Calculated properties

Task: estimate the LDA result for Cs2InBiI6 in Fm-3m.
Answer: cell volume per atom 45.0 Å3/atom

Q: What does SevenNet-0 (machine-learned potential) give for Ba2Zr2O5 in P4/mmm?
A: The cell volume per atom is 17.0 Å3/atom.

Task: estimate the PBEsol result for PrAgAl3 in I4mm (+1.5% isotropic strain within the (100) plane).
Answer: cell volume per atom 20.4 Å3/atom

Task: estimate the PBEsol result for B35 FeGe.
Answer: cell volume per atom 13.9 Å3/atom
In the lab, FeGe (P213) shows a volume of 12.89 Å³/atom (diffraction).

Task: estimate the AM05 result for Ti2VSi3 in Amm2 (-0.5% isotropic strain within the (010) plane).
Answer: cell volume per atom 13.5 Å3/atom

Q: What does PET-OMat-S (machine-learned potential) give for Ca2Cu3AlGa4 in P-4m2?
A: The cell volume per atom is 18.4 Å3/atom.

Task: estimate the LDA result for orthorhombic GeS in Pnma (remark: doubtful: it relaxed to a cell whose proportions differ from the given one's by over 8%).
Answer: cell volume per atom 18.9 Å3/atom
Experiment gives it a volume of 20.48 Å³/atom (diffraction).

Q: What does PET-OMat-S (machine-learned potential) give for MnZnF4 in Pnc2 (remark: not the ground state)?
A: The cell volume per atom is 12.8 Å3/atom.

Task: estimate the CHGNet 0.3.0 (machine-learned potential) result for Ga2Al8P4Sb5As in C2 (+2% biaxial strain in the (001) plane).
Answer: cell volume per atom 25.1 Å3/atom

Task: estimate the PBEsol result for Ti2Mo3 in C2/m.
Answer: cell volume per atom 15.4 Å3/atom

Q: What does SevenNet-0 (machine-learned potential) give for Cu2ZnSnO4 in P1?
A: The cell volume per atom is 13.0 Å3/atom.

Q: What does rVV10 give for CH2ClI in Pna2_1 (external pressure of 4 GPa)?
A: The cell volume per atom is 15.8 Å3/atom.
In the lab, CH2ClI (Pna21) at ambient pressure shows a volume of 20.71 Å³/atom (180 K, diffraction).